First-principles data

Calculations on Nb3Al4 (I4/mmm) with r²SCAN yield a cell volume per atom of 16.8 Å³/atom.
With r²SCAN, we obtain for Ga5N3PAs (R3m) a cell volume per atom of 15.1 Å³/atom.
Calculations on NaBaCdSb (F-43m) with LDA yield a cell volume per atom of 30.0 Å³/atom.
With rev-vdW-DF2, we obtain for Ge3TeSSe4 (P3m1) a cell volume per atom of 23.1 Å³/atom.
Calculations on AuNiF6 (P-3) with PET-OMat-S (machine-learned potential) yield a cell volume per atom of 14.2 Å³/atom.
Calculations on β-NbPt3 ((010) in-plane biaxial strain of -2.4%) with r²SCAN yield a cell volume per atom of 15.3 Å³/atom. Measurements on unstrained NbPt3 (P21/m) find a volume of 15.35 Å³/atom (diffraction).
Calculations on ZnSe (I-43m) with r²SCAN yield a cell volume per atom of 28.9 Å³/atom. Measurements on ZnSe (F-43m) find a volume of 22.55 Å³/atom (diffraction).
With SevenNet-0 (machine-learned potential), we obtain for Ga2Al2BAs5 (R3m) (-2.4% uniaxial strain along [0001]) a cell volume per atom of 21.2 Å³/atom.
Calculations on Cu4Ag5 (I4/mmm) with GGA-PBEsol yield a cell volume per atom of 14.4 Å³/atom.
With PET-OMat-S (machine-learned potential), we obtain for Al3CoNi (P3m1) a cell volume per atom of 13.7 Å³/atom.
Calculations on C6H4ClNO (P21) ((100) in-plane biaxial strain of -2%) with r²SCAN+D4 yield a cell volume per atom of 11.3 Å³/atom.
Calculations on C5H9NO3S (P1) with PBEsol+D3(BJ) yield a cell volume per atom of 8.5 Å³/atom. Experiment gives it a volume of 9.70 Å³/atom (298 K, diffraction).
With rev-vdW-DF2, we obtain for SnPSe (Pnna) ((001) in-plane biaxial strain of -2%) a cell volume per atom of 26.9 Å³/atom.
With r²SCAN, we obtain for ordered Sn0.6Si0.4 (R-3m) ((0001) in-plane biaxial strain of -2%) a cell volume per atom of 27.9 Å³/atom.
Calculations on BaAuCu2 (R-3m) with HISS yield a cell volume per atom of 23.8 Å³/atom.
With GGA-PBEsol, we obtain for PdF2 (Fm-3m) a cell volume per atom of 12.1 Å³/atom. In the lab, PdF2 (P42/mnm) shows a volume of 13.64 Å³/atom (diffraction).
Calculations on PbCd2ZnSe4 (P1) with HSE06 yield a cell volume per atom of 28.2 Å³/atom.
Calculations on PdNi2CuIn2 (Cmmm) with r²SCAN yield a cell volume per atom of 17.0 Å³/atom.
With GGA-PBEsol, we obtain for Ti4VSe8 (C2/m) a cell volume per atom of 19.5 Å³/atom.
Calculations on zinc-blende AlN (at a pressure of 12 GPa) with SevenNet-0 (machine-learned potential) yield a cell volume per atom of 10.1 Å³/atom. In experiments on AlN (P63mc) at ambient pressure, the volume is 10.43 Å³/atom (diffraction).
With GGA-PBEsol, we obtain for V2Co4PtGeSi4 (I4mm) (at a pressure of 7.5 GPa) a cell volume per atom of 11.2 Å³/atom.
Calculations on ordered Si0.25Ge0.75 (I-42d) with GFN1-xTB (tight binding) yield a cell volume per atom of 23.7 Å³/atom.
With rev-vdW-DF2, we obtain for Hf2TaSe6 (R-3) (-0.8% biaxial strain in the (0001) plane) a cell volume per atom of 23.3 Å³/atom.
Calculations on NaLi3PtO4 (Cm) (Cm-ordered, unlike-pair fraction 58%) with GGA-PBEsol yield a cell volume per atom of 11.3 Å³/atom.
With HSE06, we obtain for LaAuZnBi2 (P3m1) a cell volume per atom of 29.9 Å³/atom.
With GGA-PBEsol, we obtain for CoNi3SiGe (P3m1) a cell volume per atom of 10.9 Å³/atom.
With PET-OMat-S (machine-learned potential), we obtain for La2Cu2AlGa5 (Amm2) (-2.4% uniaxial deformation along [001]) a cell volume per atom of 19.4 Å³/atom.
With GGA-PBEsol, we obtain for Ti3GaC (Pm-3m) a cell volume per atom of 14.0 Å³/atom.
With HSE06, we obtain for ramsdellite TiO2 (Pnma) (-1.5% uniaxial deformation along [010]) a cell volume per atom of 11.3 Å³/atom. In experiments on unstrained TiO2 (Pnma), the volume is 11.43 Å³/atom (diffraction).
Calculations on Ta3VCo2 (Fmm2) with r²SCAN+rVV10 yield a cell volume per atom of 14.5 Å³/atom.
With rev-vdW-DF2, we obtain for TiGeSeTe3 (Cmc21) a cell volume per atom of 27.2 Å³/atom.
Calculations on Mg3RhO6 (R-3) with GGA-PBEsol yield a cell volume per atom of 10.6 Å³/atom.